With rev-vdW-DF2, we obtain for NbO2 [P63/mmc] a formation energy of -2.45 eV/atom. Measurements on NbO2 (I41/a) find a formation enthalpy of -796 kJ/mol (298 K, thermochemical tables).
With GGA-PBEsol, we obtain for NiPtSi<sub>2</sub>Zr<sub>2</sub> [R3m] a hole mass (harmonic mean over directions) of 0.870 m_e.
With GGA-PBEsol, we obtain for Mg<sub>3</sub>Se<sub>5</sub>TeZn<sub>3</sub> [P3m1] a volume of 25.2 Å³/atom.
With r²SCAN, we obtain for Cu4PbSiS4Se2 [Cm] (-2.4% biaxial strain in the (001) plane) a longest distance from S to its first shell of neighbours of 2.346 Å and a strain normal to the (001) plane of 2.103 %.
With TASK, we obtain for Al<sub>4</sub>B<sub>3</sub>P<sub>7</sub> [Imm2] (on the lattice of Al4B3As7) a computed smallest direct gap of 1.744 eV.
With GGA-PBEsol, we obtain for Al<sub>2</sub>Mg<sub>3</sub>P<sub>4</sub> [C2/c] (at 3 GPa) an onset of strong absorption (10 per μm) of 2.563 eV, a reflectance at 589 nm of 35.02 %, a refractive index at 589 nm of 3.896, an extinction coefficient at 589 nm of 0.110, a refractive index at 193 nm of 1.183 and an extinction coefficient at 193 nm of 2.724.
Calculations on In4Ga2Se5S [P3m1] (at 2 GPa) with HSE06+D3 yield a change in volume of -7.099 %.
With r²SCAN, we obtain for rutile-type zirconia a formation energy of -3.74 eV/atom. Experiment gives ZrO2 (phase not stated) a formation enthalpy of -260 kcal/mol.
With LDA, we obtain for BaCu2S2 [I4/mmm] (-0.75% uniaxial strain along [110]) a computed smallest direct gap of 0.398 eV. In experiments on unstrained BaCu2S2 (α, Pnma), the band gap is 2.3 eV.
With GGA-PBEsol, we obtain for Ag<sub>3</sub>AlPd<sub>4</sub> [I4/mmm] (remark: without LO-TO splitting) a highest zone-center phonon of 248 cm-1.
Calculations on AlB<sub>3</sub>N<sub>3</sub>Sb [Pm] with r²SCAN yield a density of 3.958 g/cm³, a mean distance to the nearest neighbour of 1.616 Å, a lattice constant a of 4.939 Å, a lattice constant b of 2.789 Å, a lattice constant c of 6.809 Å and a β of the conventional cell of 93.39 °.
Calculations on Co<sub>4</sub>Ta<sub>2</sub>W<sub>3</sub> [P-3m1] with GGA-PBEsol yield a computed band gap of 0.00 eV.
Calculations on C<sub>12</sub>H<sub>14</sub>N<sub>4</sub>O<sub>2</sub> [P2<sub>1</sub>/c] with r²SCANh yield a computed band gap of 4.06 eV.
Calculations on Au<sub>3</sub>Bi<sub>3</sub>SeTe<sub>5</sub> [Cm] with GGA-PBEsol yield a Poisson's ratio (Hill average) of 0.407, a longitudinal speed of sound in a polycrystal of 2.166 km/s, a transverse speed of sound in a polycrystal of 0.857 km/s and an elastic Debye temperature of 93.55 K.
With HSE06, we obtain for LiMg<sub>2</sub>Ni [Fm-3m] a computed band gap of 0.00 eV.
With GGA-PBEsol, we obtain for ordered Ba<sub>0.5</sub>Sr<sub>0.5</sub>RuO<sub>3</sub> [Imm2] a density of states within about 0.2 eV of the Fermi level of 0.512 states/eV per atom, a spin polarisation near the Fermi level of -8.32 % and a largest spin moment on one atom of 1.141 μB.